First-principles data

Within PBEsol, Ta2Ge (I4/mmm, tetragonal) is found to have an average volume per atom of 17 Å³/atom.
Ba8P4SO (C2/m, monoclinic) was studied in MACE-MPA-0 (machine-learned potential), where its average volume per atom equals 35 Å³/atom.
Within PBEsol, rhombohedral Al4C3 ([1-100] axis strained uniaxially by -0.5%) is found to have an average volume per atom of 11 Å³/atom. Experiment gives unstrained Al4C3 (R-3m) a volume of 11.42 Å³/atom (diffraction).
Within GW (G₀W₀@r²SCAN), Sc2ZnSnO6 (R3, rhombohedral) ([0001] axis strained uniaxially by -2%) is found to have a theoretical Eg (direct) of 5.162 eV.
La2SbTe (P4/mmm, tetragonal) was studied in r2SCAN, where its average volume per atom equals 35 Å³/atom.
Cu2ZrSeS2 (Cm, monoclinic) was studied in PBEsol, where its CBM effective mass equals 0.84 mₑ.
InGa3P2As2 (P3m1) was studied in HSE06 (remark: doubtful: it includes the strain energy of another functional's geometry), where its formation energy equals -0.4 eV per atom.
Ti3Sn (Pm-3m, cubic) (under biaxial strain of +1.6% in the (001) plane) was studied in r²SCAN+SOC, where its DOS near EF (about ±0.2 eV) equals 1.257 states/eV per atom, its Fermi velocity averaged over the Fermi surface equals 2.050 10⁵ m/s, its strain-induced change in total energy equals 2.091 meV per atom and its mean in-plane stress (negative in compression) equals 1.042 GPa.